compound & space group & case & functional & ΔHf [eV per atom] & experimental value \\
\hline
KPd2P & P4/nmm & - & DFT (r2SCAN) & -0.38 & - \\
NaOsGe₄ & No. 140 & spin-restricted & DFT (r2SCAN) & 0.02 & - \\
RbCaRu4SiAs3 & I4/mmm & - & DFT (r2SCAN) & -0.67 & - \\
CuAl2O4 & Fd-3m & - & DFT (r2SCAN) & -2.51 & formation enthalpy -1823 kJ/mol (298 K) \\
Ra3TeF4 & P4/mmm & - & r2SCANh & -3.60 & - \\
TaOsSi & Pnma & - & DFT-PBE & -0.55 & - \\
TlFe(SO4)2 & P-3 & - & DFT (r2SCAN) & -1.50 & - \\
FeSbO₄ & No. 65 & - & r2SCAN+U & -1.69 & - \\
ReO₂Cl₃ & No. 2 & - & r2SCAN+rVV10 & -1.16 & - \\
Y2Ti2O5S2 & I4/mmm & - & DFT (r2SCAN) & -3.20 & - \\
LaBe₂C₂ & No. 127 & - & DFT (r2SCAN) & -0.07 & - \\
GeF2 & P212121 & - & r2SCAN+D4 & -2.20 & formation enthalpy -157.3 kcal/mol (single crystal, 298 K, fluorine bomb calorimetry) \\
LiOH & No. 129 & - & rev-vdW-DF2 & -1.62 & formation enthalpy -484.9 kJ/mol (tetragonal, 298 K) \\
TaNF & Cc & - & DFT (r2SCAN) & -2.18 & - \\
CuScS₂ & No. 166 & - & r2SCAN+rVV10 & -1.39 & - \\
Ti₂WAu & No. 225 & - & DFT (r2SCAN) & -0.17 & - \\
Sr₂CrMoO₆ & No. 139 & - & DFT (r2SCAN) & -2.77 & - \\
full-Heusler Co₂MnSn & - & - & DFT-PBE & -0.08 & formation enthalpy -62.41 kJ/mol (powder, 298 K, high-temperature direct synthesis calorimetry) \\
NbMnSi & P-62m & - & DFT-PBE & -0.58 & - \\
LuCoRuSn & No. 216 & spin-restricted & DFT (r2SCAN) & -0.32 & - \\
Pd6In5 & P3m1 & - & DFT (r2SCAN) & -0.54 & - \\
MgMoO4 & F-43m & - & DFT-PBE & -2.32 & MgMoO4 (C2/m): formation enthalpy -1400.8 kJ/mol (298 K) \\
Ti₇In & No. 187 & - & DFT (r2SCAN) & -0.05 & - \\
CrVWO6 & P42nm & - & r2SCAN+rVV10 & -2.52 & - \\
Sr₇Ti₂O₆(P₂)(PO₄)₂ & No. 12 & spin-restricted & r2SCAN+U & -2.91 & - \\
Na10Hg2O7 & Fmm2 & - & DFT (r2SCAN) & -1.18 & - \\
RbAuCl₂ & No. 12 & - & r2SCAN+rVV10 & -1.28 & - \\
Sm₃Te₄ & No. 220 & - & DFT (r2SCAN) & -1.63 & - \\
post-perovskite CaPtO₃ & - & - & DFT (r2SCAN) & -1.80 & - \\
zinc-blende AlP & No. 216 & - & DFT (r2SCAN) & -0.75 & formation enthalpy -166.5 kJ/mol (single crystal, 298 K) \\
CsLuS₂ & No. 194 & - & DFT (r2SCAN) & -2.09 & - \\
K₂V₂As₂O & No. 139 & - & DFT (r2SCAN) & -1.12 & - \\